InAl3N4 (Pm) by PET-MAD-S 1.6 (machine-learned potential) → V/N 11.6 Å^3/atom
monoclinic Sn2CuAg5 (Pm), -1% uniaxial strain along [001] by MACE-MPA-0 (machine-learned potential) → V/N 18.6 Å^3/atom
CdI2-type PtSe2 by r2SCAN+rVV10 (remark: doubtful: it relaxed to a cell whose proportions differ from the given one's by over 8%) → V/N 21.3 Å^3/atom; vs experiment: volume = 20.18 Å³/atom (diffraction)
cubic SnMg2 by MS2 → V/N 25.8 Å^3/atom; vs experiment: volume = 25.80 Å³/atom (diffraction)
monoclinic ordered Sn0.125Ge0.875 (Cm), +1% biaxial strain in the (001) plane by GFN1-xTB (tight binding) → V/N 25.4 Å^3/atom
A15 Mo3Ge by r2SCAN → V/N 15.1 Å^3/atom
MoB4 (Immm) by r2SCAN → V/N 8.5 Å^3/atom
cubic NiSi2 (Fm-3m) by PBEsol → V/N 13.0 Å^3/atom; vs experiment: volume = 13.17 Å³/atom (diffraction)